Simulation summary

Q: What does hybrid DFT (HSE06) give for La$_3$YO in Pm$\bar{3}$m (at 0.5 GPa)?
A: The lowest zone-center optical phonon frequency (negative if imaginary) is 94.96 cm-1.

Task: estimate the DFT (PBEsol) result for CuAuCdSnTe4 in I-4.
Answer: average volume per atom 31 Å^3/atom

Task: estimate the DFT (PBEsol) result for CsAgS in P$\bar{6}$m2.
Answer: conduction-band effective mass 0.10 m0

Task: estimate the hybrid DFT (HSE06) result for Pb6SSe5 in C2/m (+0.5% biaxial strain in the (100) plane) (remark: without LO-TO splitting).
Answer: ω$_{max}$(Γ) 165 cm-1

Task: estimate the SevenNet-l3i5 (machine-learned potential) result for Cd$_4$Zn$_3$S$_6$Se in R3m (+1% biaxial strain in the (0001) plane).
Answer: lowest zone-center optical phonon frequency (negative if imaginary) 23.16 cm-1

Q: What does SevenNet-l3i5 (machine-learned potential) give for LaZrCo2Si2 in P-3m1 (-2% biaxial strain in the (0001) plane) (remark: without LO-TO splitting)?
A: The ω$_{max}$(Γ) is 307 cm-1.

Task: estimate the HSEsol result for ScAu$_5$ in F$\bar{4}$3m.
Answer: average volume per atom 18 Å^3/atom

Q: What does DFT (PBEsol) give for trilithium niobate in I4/mmm (-0.75% biaxial strain in the (110) plane) (remark: without LO-TO splitting)?
A: The ω$_{max}$(Γ) is 686 cm-1.

Task: estimate the DFT (r2SCAN) result for MgZn$_5$S$_3$Se$_3$ in P3m1 (+2.4% biaxial strain in the (0001) plane).
Answer: strain-induced change in total energy 10.08 meV atom⁻¹ and average in-plane stress (σ$_{xx}$ + σ$_{yy}$)/2 (tensile > 0) 2.999 GPa

Task: estimate the DFT (PBEsol) result for In$_4$AlGaP$_2$Sb$_4$ in P1.
Answer: K$_0$ 52 GPa

Q: What does DFT (r2SCAN) give for Ti$_3$ReAu$_2$ in P4/mmm?
A: The heat of formation is -0.5 eV atom⁻¹.

Task: estimate the WC+SOC result for Ti$_2$NbCu in Fm$\bar{3}$m.
Answer: DOS within ~0.2 eV of E$_F$ 0.945 states/eV per atom and ⟨v$_F$⟩ 2.630 10⁵ m/s

Q: What does DFT (r2SCAN) give for ordered Mg$_{0.5}$Cd$_{0.5}$Te in P$\bar{4}$m2 (at 1.5 GPa)?
A: The average volume per atom is 33 Å^3/atom.

Task: estimate the MS0 result for cubic indium mononitride (+1.2% uniaxial strain along [111]).
Answer: strain-induced change in total energy 1.068 meV atom⁻¹ and applied uniaxial stress (σ > 0 for tension) 2.115 GPa

Task: estimate the optB88-vdW result for galena (lead monosulfide) (-0.5% uniaxial strain along [110]).
Answer: strain-induced change in total energy 0.136 meV atom⁻¹ and applied uniaxial stress (σ > 0 for tension) -0.311 GPa

Task: estimate the MACE-MPA-0 (machine-learned potential) result for LiHg$_2$TlTe$_2$Se$_2$ in C2.
Answer: heat of formation -0.4 eV atom⁻¹

Task: estimate the DFT (PBEsol) result for KNa$_2$AsS$_4$ in I$\bar{4}$2m.
Answer: conduction-band effective mass 0.72 m0

Q: What does DFT (r2SCAN) give for Zr$_3$RuAl$_3$Sn$_2$ in P$\bar{6}$2m?
A: The heat of formation is -0.6 eV atom⁻¹.

Task: estimate the DD-RSH-CAM result for Cs$_2$Ac$_2$SeS$_3$ in Pm.
Answer: calculated band-gap energy 4.3 eV

Q: What does DFT (PBEsol) give for BaMg$_2$Cu in R3m?
A: The heat of formation is 0.0 eV atom⁻¹.

Q: What does HSE03+SOC give for Ca$_2$HfZrSbP$_3$ in Pm (+1% biaxial strain in the (001) plane)?
A: The DOS within ~0.2 eV of E$_F$ is 0.117 states/eV per atom, the strain-induced change in total energy is 1.977 meV atom⁻¹ and the average in-plane stress (σ$_{xx}$ + σ$_{yy}$)/2 (tensile > 0) is 1.387 GPa.

Q: What does PET-OMat-S (machine-learned potential) give for SrLaCo$_2$N$_2$ in P$\bar{4}$m2 (on the lattice of SrLaRh2N2) (remark: without LO-TO splitting)?
A: The ω$_{max}$(Γ) is 478 cm-1.

Task: estimate the rev-vdW-DF2 result for SnPtS$_4$ in P$\bar{3}$m1.
Answer: conduction-band effective mass 0.42 m0

Task: estimate the DFT (r2SCAN) result for zirconium disulphide in C2/m.
Answer: heat of formation -1.8 eV atom⁻¹
Measurements on ZrS2 (P-3m1) find a formation enthalpy of -135.3 kcal/mol (298 K).

Q: What does hybrid DFT (HSE06) give for LaPd$_2$Ga in R$\bar{3}$m (on the lattice of LaNi2Ga)?
A: The lowest zone-center optical phonon frequency (negative if imaginary) is 108.6 cm-1.

Q: What does MS-PBEl give for CoNi3 in R-3m (+2.4% biaxial strain in the (0001) plane, other dimensions held)?
A: The DOS within ~0.2 eV of E$_F$ is 1.000 states/eV per atom, the ⟨v$_F$⟩ is 3.496 10⁵ m/s, the near-E$_F$ spin polarization is -68.80 % and the largest atomic spin magnetic moment is 1.786 μB.
In the lab, unstrained CoNi3 (alloy, Fm-3m) shows an ordered moment of 1.9 μB (for Co, neutron diffuse scattering).

Q: What does DFT (PBEsol) give for copper germanium telluride in Imm2 (-1.5% uniaxial strain along [001])?
A: The average volume per atom is 26 Å^3/atom.

Q: What does DFT (LDA) give for Cd$_3$GeI$_8$ in R$\bar{3}$m?
A: The average volume per atom is 34 Å^3/atom.

Q: What does DFT (PBEsol) give for KCdP in P63/mmc?
A: The K$_0$ is 33 GPa.

Q: What does DFT (r2SCAN) give for famatinite-type Cu$_3$AsSe$_4$ (+1.5% shear strain between [110] and [001])?
A: The lowest zone-center optical phonon frequency (negative if imaginary) is 62.11 cm-1.

Q: What does hybrid DFT (HSE06) give for In$_3$P$_2$As in C2/m?
A: The calculated direct gap E$_g$,dir is 1.188 eV.

Q: What does DFT (r2SCAN) give for half-Heusler HfRhAs?
A: The heat of formation is -1.1 eV atom⁻¹.